Calculated properties

[PET-OMat-S (machine-learned potential)] NiAg (P-6m2): bulk modulus = 129 GPa
[revPBE+D3(BJ)] InGa3Se3S (P3m1) (remark: doubtful: it includes the strain energy of another functional's geometry): formation enthalpy = -0.56 eV atom⁻¹
[EAM (force field)] monoclinic Co2AgCu2 intermetallic (C2/m, #12), uniaxial [001] strain of -2%: strain energy E_s = 0.691 meV per atom, stress along the uniaxial loading direction (positive for tension) = -0.836 GPa
[GGA-PBE] monoclinic Ge3Si (C2/m, #12), biaxial ε_∥ = +1.6%, (100) plane (remark: doubtful: the gap is so narrow that the bands may be crossed or inverted): calculated direct gap E_g,dir = 0.342 eV
[r²SCAN] trigonal In3Al3N5P (P3m1, #156), biaxial ε_∥ = +1.5%, (0001) plane: ε_zz (z normal to the (0001) plane) = -0.952 %
[LAK] cubic Ag3Bi intermetallic (Pm-3m, #221): calculated E_gap = 0.00 eV
[GFN1-xTB (tight binding)] orthorhombic SiGe (Imm2, #44): polycrystalline shear modulus in the Voigt-Reuss-Hill approximation = 39.42 GPa, Hill-averaged Young's modulus = 100.9 GPa, Poisson's ratio ν_H in the Hill approximation = 0.280, H_V (empirical estimate) = 5.952 GPa, longitudinal wave speed c_L in a polycrystal = 5.977 km s⁻¹
[GLLB-SC] monoclinic magnesium zinc sulfide MgZn3S4 (Pm, #6), uniaxial [010] strain of +2.4%: calculated E_gap = 3.97 eV [experiment: Zn0.75Mg0.25S (alloy, P63mc): band gap = 3.95 eV (film, 300 K, optical transmission)]
[B3LYP] tetragonal barium calcium titanium oxide Ba2CaTi3O9 (P4/mmm, #123), constrained to the Ba2SrTi3O9 lattice: calculated E_gap = 3.54 eV
[GFN1-xTB (tight binding)] trigonal W3SnSSe7 (P3m1, #156), biaxial ε_∥ = -1.6%, (0001) plane (remark: doubtful: it relaxed to a cell whose proportions differ from the given one's by over 8%): DOS near E_F (about ±0.4 eV) = 0.209 states/eV per atom, strain energy E_s = 4.458 meV per atom, average in-plane stress (σ_xx + σ_yy)/2 (tensile > 0) = -0.705 GPa
[vdW-DF-C09] monoclinic scandium tantalate (Pc, #7), at a pressure of 3 GPa: average electron effective mass = 1.44 mₑ
[HSEsol] CdSc2Te4 (I-4): calculated direct gap E_g,dir = 2.561 eV
[GGA-PBEsol] tetragonal barium calcium hafnium oxide BaCaHf2O6 (P4/mmm, #123) (remark: doubtful): reciprocal of the direction-averaged inverse hole effective mass = 1.275 mₑ
[SevenNet-l3i5+D3(BJ) (machine-learned potential)] rhombohedral Mg2PI (R3m, #160): frequency of the lowest Γ-point optical mode (negative values denote imaginary frequencies) = 24.22 cm-1
[r2SCAN0] monoclinic hafnium zirconium titanium oxide Hf2ZrTiO8 (C2/m, #12): calculated E_gap = 5.08 eV
[LDA] hexagonal beryllium tantalum vanadium boride Be2TaVB2 (P-6m2, #187): DOS near E_F (about ±0.2 eV) = 0.132 states/eV per atom
[GGA-PBEsol] Pt2GeSi (Pmn21): atomic volume = 15.6 Å3/atom
[GGA-PBEsol] monoclinic nickel diphosphide, biaxial ε_∥ = +0.8%, (100) plane (remark: doubtful: the gap is so narrow that the bands may be inverted): average electron effective mass = 0.08 mₑ
[rev-vdW-DF2] AlBNAs (P3m1), on the lattice of AlBNP: mean nearest-neighbor separation = 2.039 Å, avg. NN distance at the As site (9 neighbors) = 2.675 Å
[PW91] monoclinic CoGe (C2/m): DOS near E_F (about ±0.2 eV) = 0.547 states/eV per atom
[PET-OMat-S (machine-learned potential)] tetragonal Pd2NCl (P-4m2, #115) (remark: without LO-TO splitting): maximum zone-center phonon frequency (no LO-TO splitting) = 643 cm-1
[rSCAN] ZrZn2Al (P4/mmm), on the lattice of ZrZn2Ga: DOS near E_F (about ±0.2 eV) = 0.293 states/eV per atom, average Fermi velocity = 6.645 10⁵ m/s
[MACE-MPA-0 (machine-learned potential)] trigonal magnesium cadmium telluride MgCd3Te4 (P3m1, #156), uniaxial [11-20] strain of +3%, laterally clamped: strain energy E_s = 4.971 meV per atom, stress along the uniaxial loading direction (positive for tension) = 1.452 GPa
[GGA-PBEsol] PtNiTe2 (P-3m1), +1.5% uniaxial strain along [1-100]: DOS near E_F (about ±0.2 eV) = 0.646 states/eV per atom